Simulation summary

[LDA] NiTi (P4/mmm, No. 123): mean atomic volume = 12.5 Å³/atom; vs measured: NiTi (P21/m): volume 13.70 Å³/atom (diffraction)
[PBE+D3(BJ)] LiHgP (F-43m), +2% biaxial strain in the (111) plane: lowest optical phonon frequency at Γ (imaginary shown as negative) = 151.2 cm⁻¹
[PBE+D4] Ga2AlAs3 (Imm2, No. 44), +3% uniaxial strain along [010], other dimensions held: elastic strain energy = 8.154 meV per atom, stress along the uniaxial loading direction (positive for tension) = 3.727 GPa
[MACE-MPA-0 (machine-learned potential)] CsYTi2O6 (P4/mmm): enthalpy of formation = -2.98 eV atom⁻¹
[PBE] WCoGe (P-62m, No. 189), on the lattice of WPdGe: net spin moment = 0.46 Bohr magnetons per atom
[EAM (force field)] Ni3Fe (R-3m, No. 166), -1.2% uniaxial strain along [0001]: mean atomic volume = 11.0 Å³/atom; vs measured: unstrained Ni3Fe (Pm-3m): volume 11.14 Å³/atom (diffraction)
[PBE] ordered CoGe0.25Si0.75 (R3, No. 146): mean atomic volume = 11.3 Å³/atom
[LDA] ordered GeS0.25Se0.75 (Pm, No. 6), -1.6% biaxial strain in the (001) plane (remark: doubtful): harmonic average of the effective mass of holes over crystal directions = 0.513 m₀
[PBEsol] CuFeNi6 (Cmmm, No. 65): average DOS within approximately ±0.4 eV of the Fermi level = 1.019 states/eV per atom, spin polarization near the Fermi level = -50.00 %, maximum local spin moment = 2.717 μB
[MACE-MPA-0 (machine-learned potential)] CaBi2O6 (P42/mnm, No. 136): lowest optical phonon frequency at Γ (imaginary shown as negative) = 62.10 cm⁻¹
[MACE-MPA-0 (machine-learned potential)] ordered Sn0.5Si0.5O2 (Cmmm, No. 65), +3% biaxial strain in the (010) plane, other dimensions held: elastic strain energy = 36.56 meV per atom, mean in-plane stress σ∥ (positive = tensile) = 17.63 GPa
[PBEsol] CsKNb2O6 (P4/mmm, No. 123): mean atomic volume = 13.2 Å³/atom
[LDA] IrCu3 (Cmmm, No. 65): average DOS within approximately ±0.2 eV of the Fermi level = 0.557 states/eV per atom, ⟨vF⟩ = 5.122 10⁵ m/s
[LDA] B2 CoAl, +1% biaxial strain in the (001) plane (remark: without LO-TO splitting): top zone-centre optical mode = 340 cm⁻¹
[LDA] post-perovskite NaMgF3, started as Cmcm (remark: doubtful: it includes the strain energy of another functional's geometry): enthalpy of formation = -3.46 eV atom⁻¹; vs measured: NaMgF3 (Pnma): formation enthalpy -1702 kJ/mol (powder, 298 K, precipitation calorimetry)
[PBE] CaOsO2Se (P4/mmm, No. 123), at 12 GPa: mean atomic volume = 15.1 Å³/atom
[HSE06@PBE] rock-salt MgSe, +1.5% uniaxial strain along [110], other dimensions held: calculated band gap = 2.53 eV; vs measured: unstrained MgSe (zinc blende, F-43m): band gap 4.05 eV (300 K)
[GLLB-SC] ordered Ge0.5Si2.5N4 (Pm, No. 6): calculated band gap = 6.32 eV
[PET-OMAD-S (machine-learned potential)] rock-salt YS (Fm-3m, No. 225): mean atomic volume = 20.3 Å³/atom; vs measured: volume 20.65 Å³/atom (diffraction)
[PBEsol] PbCd2F6 (I4/mmm, No. 139), +1.5% biaxial strain in the (001) plane: mean atomic volume = 14.8 Å³/atom
[Tersoff (force field)] ordered Ge0.75Si0.25 (P-4m2, No. 115): mean atomic volume = 21.9 Å³/atom
[PBE] Ba2InBi (Amm2), +1.2% shear strain between [100] and [001]: mean nearest-neighbour distance = 3.428 Å, shortest Bi nearest-neighbour distance = 3.171 Å, longest Bi–X distance (X = first-shell neighbor) = 3.179 Å
[rigid-ion Morse (force field)] SnO2 (Fd-3m, No. 227): mean atomic volume = 29.0 Å³/atom; vs measured: SnO2 (P42/mnm): volume 11.92 Å³/atom (diffraction)
[PET-OMat-S (machine-learned potential)] spinel CdCr2S4 (Fd-3m, No. 227), +2.25% biaxial strain in the (001) plane: elastic strain energy = 5.124 meV per atom, mean in-plane stress σ∥ (positive = tensile) = 1.929 GPa